First-principles data

When LaLuTa2O8 (C2) ((100)-plane biaxial strain: -1.2%) is calculated with MACE-MPA-0 (machine-learned potential), the atomic volume is 13 Å3/atom. When Cd3SeTe2 (P3m1) (uniaxial strain ε = -1% along [0001]) is calculated with PET-MAD-S 1.6 (machine-learned potential), the atomic volume is 33 Å3/atom. We ran PBEsol on Sc3GaO6 (R3) ((11-20)-plane biaxial strain: +1.5%) and found that its atomic volume is 11 Å3/atom. When In3AlN4 (C2/m) (+1% uniaxial strain along [010]) is calculated with PET-MAD-S 1.6+D3(BJ) (machine-learned potential), the atomic volume is 11 Å3/atom. We ran PBEsol on InAlCO (P3m1) (-1.2% biaxial strain in the (0001) plane) and found that its atomic volume is 13 Å3/atom. When ordered Ga0.25Al0.75N (Pm) ((010)-plane biaxial strain: +2%) is calculated with MACE-MPA-0+D3(BJ) (machine-learned potential), the atomic volume is 11 Å3/atom. When CoZr2O5 (Cmcm) is calculated with PBE+U, the atomic volume is 14 Å3/atom. When cubic magnesium stannide is calculated with LDA, the atomic volume is 25 Å3/atom. When it is measured, the volume is 25.80 Å³/atom (diffraction). When 3R-niobium disulfide (R3m) is calculated with PBE+rVV10L, the atomic volume is 20 Å3/atom. We ran PBE on GaAl2BN4 (Pm) and found that its atomic volume is 10 Å3/atom. When TiSF2 (P4/mmm) is calculated with PBEsol, the atomic volume is 17 Å3/atom. We ran MACE-MPA-0 (machine-learned potential) on HfNb2CN2 (P3m1) and found that its atomic volume is 11 Å3/atom. We ran PBEsol on AuIn (Pm-3m) and found that its atomic volume is 20 Å3/atom. When YCo4Si (P-6m2) is calculated with PBE, the atomic volume is 14 Å3/atom. We ran PET-OMat-S+D3(BJ) (machine-learned potential) on vanadium(II) chloride (VCl2) (C2/m) ((001)-plane biaxial strain: -1%) (remark: doubtful: it relaxed to a cell whose proportions differ from the given one's by over 8%) and found that its atomic volume is 21 Å3/atom. We ran PBE+U on Cs2RbCrO3 (P2_1/c) and found that its atomic volume is 23 Å3/atom. We ran PBEsol+D3(BJ) on zinc-blende CdSe (F-43m) and found that its atomic volume is 27 Å3/atom. As measured, CdSe (P63mc) has a volume of 28.05 Å³/atom (diffraction). We ran r2SCAN on zirconium silicon sulfide (ZrSiS) (P4/nmm) and found that its atomic volume is 17 Å3/atom. In the lab, ZrSiS (P4/nmm) shows a volume of 16.86 Å³/atom (diffraction). When KLiMn3O6 (C2) (pressure: 12 GPa) is calculated with PBEsol, the atomic volume is 10 Å3/atom. We ran SevenNet-l3i5 (machine-learned potential) on Li2TaNbO6 (Pmm2) and found that its atomic volume is 13 Å3/atom. We ran EAM (force field) on NiFe (P-6m2) (uniaxial strain ε = -0.8% along [1-100]) and found that its atomic volume is 11 Å3/atom. As measured, unstrained NiFe (P4/mmm) has a volume of 11.49 Å³/atom (diffraction). We ran CHGNet 0.3.0 (machine-learned potential) on Hf2TiVN4 (P4mm) (at 2 GPa) and found that its atomic volume is 10 Å3/atom. We ran r2SCAN on RhNiAl2 (P4/mmm) and found that its atomic volume is 13 Å3/atom. We ran PBE on Hf5NbN6 (P-3m1) ((0001)-plane biaxial strain: -1%) and found that its atomic volume is 11 Å3/atom. When zinc selenide (ZnSe) is calculated with PBEsol+D3(BJ), the atomic volume is 22 Å3/atom. Measurements on it find a volume of 22.55 Å³/atom (diffraction). We ran PET-OMAD-S+D3(BJ) (machine-learned potential) on gallium selenide (GaSe) (P-6m2) (uniaxial strain ε = +1.2% along [11-20]) and found that its atomic volume is 23 Å3/atom. In the lab, unstrained GaSe (P-6m2) shows a volume of 24.14 Å³/atom (diffraction). We ran PBEsol on RuTiCN (P6_3mc) and found that its atomic volume is 10 Å3/atom. When Cd2Zn2S3Se (P3m1) (uniaxial strain ε = +2.4% along [1-100]) is calculated with PET-OMat-S (machine-learned potential), the atomic volume is 24 Å3/atom. When Mg2ScTa (Pmm2) ((001)-plane biaxial strain: -1%) is calculated with MACE-MPA-0 (machine-learned potential), the atomic volume is 20 Å3/atom. We ran PBEsol on rock salt cupric oxide (pressure: 12 GPa) and found that its atomic volume is 9 Å3/atom. When CuO (C2/c) at ambient pressure is measured, the volume is 10.13 Å³/atom (diffraction). When Al2BiBr (Cm) is calculated with PBE+D3(BJ), the atomic volume is 28 Å3/atom. We ran PET-OMat-S (machine-learned potential) on MnPdNiGe (F-43m) and found that its atomic volume is 14 Å3/atom.